DFT results

At the r2SCAN level, monoclinic Ca6Se5 in C2/m, #12 shows a ΔHf of -2.07 eV per atom.

At the r²SCAN+rVV10 level, orthorhombic Mg2NiO3 in Immm, #71 (ε = -1.5% along [100], all other strain components zero) shows a magnetization M of 0.00 μB/atom.

According to r2SCAN, tetragonal TaHfW3 in I4mm, #107 (in the TaNbW3 lattice) has an average nearest-neighbor distance ⟨dNN⟩ of 2.736 Å and a ⟨dNN⟩ (Hf site, 8-fold coordination) of 2.846 Å.

According to HSE06, orthorhombic Ga2AlP2Bi in Imm2, #44 (in the Ga2AlP2Sb lattice) has a calculated Eg of 0.89 eV.

At the SCAN0 level, tetragonal BeZnSi2As4 in I-4, #82 shows a calculated Eg of 2.53 eV.

According to MACE-MPA-0 (machine-learned potential), Ba4YLu3O10 in C2 has a S-wave velocity of the polycrystalline material of 2.494 km/s and a Debye temperature from elastic constants of 314.0 K.

At the SevenNet-0 (machine-learned potential) level, cubic TiV2Cu in F-43m, #216 shows a Hill shear modulus of 28.67 GPa, a Hill Young's modulus EH of 80.70 GPa, a C11 of 188.8 GPa, a C12 of 123.1 GPa, a C44 of 26.19 GPa and a Poisson's ratio (Voigt–Reuss–Hill average) of 0.407.

At the rVV10 level, Sn2TeS2 in C2/m shows a bulk modulus B0 of 38 GPa.

According to LDA+U, tetragonal BNT (NaBiTi2O6) in P4mm, #99 (remark: doubtful: it relaxed to a cell whose proportions differ from the given one's by over 8%) has a calculated Eg of 2.73 eV. As measured, Bi0.5Na0.5TiO3 (rhombohedral perovskite, R3c) has a band gap of 3.3 eV.

According to LDA, monoclinic BaSr2Pb3S6 in C2/m, #12 has a calculated Eg of 1.57 eV.

At the PBEsol level, Ta2Co3Cu in R-3m (+6.75% shear strain between [0001] and [1-100]) shows a min. optical phonon freq. at Γ (imag. as negative) of -88.49 cm⁻¹.

At the r2SCAN level, trigonal ordered Ge0.25Si0.75 in P3m1, #156 shows a min. optical phonon freq. at Γ (imag. as negative) of 94.08 cm⁻¹, an average lattice thermal conductivity at 300 K of 79.13 W/m·K, a lattice thermal conductivity κ⊥ (normal to c) at 300 K of 89.31 W/m·K and a mean phonon thermal conductivity κph at 300 K, excluding phonon-isotope scattering of 90.13 W/m·K. Measurements on Ge0.25Si0.75 (alloy, amorphous) find a thermal conductivity of 0.76 W/(m K) (298 K, sputtered film, out-of-plane).

At the PBEsol+U level, orthorhombic magnesium ditantalate (MgTa2O6) in Amm2, #38 (remark: doubtful) shows a conduction-band effective mass of 1.48 mₑ.

According to SevenNet-l3i5 (machine-learned potential), cubic PdSnTe in F-43m, #216 has a C11 of 106.1 GPa, a C12 of 73.55 GPa and a C44 of -3.56 GPa.

At the rVV10 level, rhombohedral MoV2S6 in R-3, #148 (in the MoSn2S6 lattice) shows a density of states within about 0.2 eV of the Fermi energy of 0.699 states/eV per atom, a spin polarization ratio near the Fermi energy of 99.64 % and a largest atomic spin magnetic moment of 1.632 μB.

According to r2SCAN, Ba2SnGe in Amm2 (+0.75% biaxial strain in the (001) plane) has a cell parameter a of 4.548 Å, a length of lattice vector b of 5.294 Å, a c of 12.28 Å, a crystal density of 5.235 g/cc, an average nearest-neighbor distance ⟨dNN⟩ of 3.204 Å and a shortest Ge–neighbor distance in the first coordination shell of 2.834 Å.

At the rev-vdW-DF2 level, KNaYScSe4 in P2/m shows a volume of 26.2 Å³ per atom.

At the r²SCAN+D3(BJ) level, monoclinic Mg4BiSbN6 in Cm, #8 shows a ΔHf of -0.42 eV per atom.

At the PBEsol level, rhombohedral ScNaTe2 in R3m, #160 (in the ScAgTe2 lattice) shows a calculated minimum direct band gap of 1.359 eV.

At the WC level, HgIn4Sb4S in R3m (remark: doubtful: it includes the strain energy of another functional's geometry) shows a ΔHf of -0.12 eV per atom.

According to PBEsol, cubic YbNi4Zn in F-43m, #216 (in the YbNi4Au lattice) has an average nearest-neighbor distance ⟨dNN⟩ of 2.544 Å and a ⟨dNN⟩ (Zn site, 16-fold coordination) of 2.865 Å.

According to LAK, cubic K2ZrWO6 in Fm-3m, #225 has a ΔHf of -2.85 eV per atom.

At the r2SCAN level, monoclinic ordered Hf0.75Ti0.25O2 in C2/m, #12 shows a min. optical phonon freq. at Γ (imag. as negative) of 74.08 cm⁻¹.

According to EAM (force field), trigonal Ta3Cu2Al3 in P3m1, #156 (remark: without LO-TO splitting) has a highest-frequency Γ mode without LO–TO splitting of 258 cm⁻¹.

At the SevenNet-l3i5 (machine-learned potential) level, Hf2RuN3 in I4/mmm shows a min. optical phonon freq. at Γ (imag. as negative) of -220.2 cm⁻¹.

At the r2SCAN level, monoclinic Ga3AlNAs3 in Pm, #6 shows a cell parameter a of 6.209 Å, a length of lattice vector b of 3.749 Å, a c of 6.592 Å, a crystal density of 5.140 g/cc, an average nearest-neighbor distance ⟨dNN⟩ of 2.205 Å and a cell angle beta (conventional cell) of 90.56 degrees.

At the r2SCAN level, tetragonal Mo5CuAl2 in P-4m2, #115 shows an electrical resistivity at 300 K of 102.3 micro-ohm cm.

According to LAK, triclinic ordered Zn0.5Cd0.5N6 in P1, #1 (remark: doubtful: it includes the strain energy of another functional's geometry) has a ΔHf of 0.35 eV per atom.

According to PBEsol, tetragonal Al2SSe2 in I41md, #109 has a Debye temperature from elastic constants of 227.1 K.

At the r²SCAN+D3(BJ) level, w-BN in P63mc (-0.5% biaxial strain in the (11-20) plane) shows a volume of 5.8 Å³ per atom. Experimentally, unstrained BN (F-43m) has a volume of 5.91 Å³/atom (diffraction).

According to r2SCAN, trigonal ordered Ga0.75Al0.25As0.25Sb0.75 in P3m1, #156 ([11-20] axis strained uniaxially by -2%) has a volume of 27.2 Å³ per atom.

At the SOGGA level, cubic Ca2AuBi in Fm-3m, #225 (under biaxial strain of -2.25% in the (001) plane) (remark: without LO-TO splitting) shows a highest-frequency Γ mode without LO–TO splitting of 192 cm⁻¹.